Crystal  Space group  Case  Theory  Remark  Calculated band gap [eV]  experimental value
tetragonal La2RhPdB2N2  No. 115  -  hybrid DFT (HSE06)  -  0.0  -
SbInO3  Pnma  -  evGW0@r2SCAN  -  3.1  -
Y3Mg4Al2  C2/m  -  DFT (r2SCAN)  -  0.0  -
C38-type MnAlGe  -  -1.5% biaxial strain in the (001) plane  HISS  -  0.0  unstrained MnAlGe (P4/nmm): band gap 0 eV (metallic, no gap)
Sn4Se3Te  -  sheet  DFT (PBEsol)  -  0.6  -
Sr2YScCu4Zn4  C2/m  -  hybrid DFT (HSE06)  -  0.0  -
hexagonal NaCaLuH6  No. 174  -0.8% biaxial strain in the (11-20) plane  DFT (r2SCAN)  -  3.6  -
cubic LiAl2  No. 225  -  DFT (r2SCAN)  -  0.0  -
C5H5ClIN  P21/m  -  HSE06+D3(BJ)  -  3.1  -
monoclinic IrRh5Al8  No. 10  -  SCAN  -  0.0  -
triclinic Hf2PdS6  No. 2  -  SCAN0  -  2.4  -
tetragonal Ir2Cu2Al3  No. 107  on the lattice of Co2Cu2Al3  hybrid DFT (HSE06)  -  0.0  -
tetragonal CaTiO3  No. 140  -  PBEsol+U  -  2.8  CaTiO3 (Pnma): band gap 3.4 eV (ceramic, approximate)
Mn5Pt4Au  P4/mmm  -  HSE12s  not the ground state  0.0  -
rhombohedral Fe6Co  No. 166  at 4.5 GPa  HSEsol  -  0.0  -
InB3P3As  Cm  +1% biaxial strain in the (001) plane  WC  doubtful: the gap is so narrow that the bands may be crossed or inverted  0.0  -
monoclinic ordered Ti0.5Zr0.5N  No. 12  on the lattice of HfZrN2  DFT (PBEsol)  -  0.0  -
C22H12S2  P21  -  evGW0@r2SCAN  -  3.1  -
Ta2MoSi2C5  P3m1  P3m1 order with 21% unlike pairs  hybrid DFT (HSE06)  -  0.0  -
monoclinic SnGeSi2O8  No. 6  -  mTASK  -  4.2  -
orthorhombic C4H12Si  No. 62  at 2 GPa  DFT-LDA  -  5.9  -
Ca2ScRuO6  C2/m  -  hybrid DFT (HSE06)  -  2.0  -
post-perovskite Fe2O3  -  -  DFT-LDA  -  0.0  Fe2O3 (α, R-3c): band gap 2.2 eV (pure)
triclinic HfPtS4  No. 1  at 1.5 GPa  TASK  -  1.3  -
C9H4BrN3S2  P21/c  -  PBEsol0  -  3.0  -
trigonal NbWSe2Te2  No. 156  -  r2SCAN+rVV10  -  0.0  -
Ge2SnSiP4  I-4  -  hybrid DFT (HSE06)  -  0.0  -
Mg5ZnSSe5  R3  -  hybrid DFT (HSE06)  -  3.5  -
CuCoSe2  P-4m2  on the lattice of MnCoSe2  r2SCAN+rVV10  doubtful: it relaxed to a cell whose proportions differ from the given one's by over 8%  0.0  -
monoclinic BaTa2S6  No. 12  -1% biaxial strain in the (100) plane  r2SCANh  -  2.1  -
Co5Al4Ge  P4/mmm  -  PBEsol+SOC  -  0.0  -
tetragonal Ba3Sr5Ti8O24  No. 123  +1.5% biaxial strain in the (110) plane  DFT (r2SCAN)  -  2.2  -